First-principles data

PET-OMat-S (machine-learned potential) run on α-lithium aluminium oxide finished: mean atomic volume = 8.3 Å³/atom [experimental value: LiAlO2 (P41212): volume 10.43 Å³/atom (345 K, diffraction)]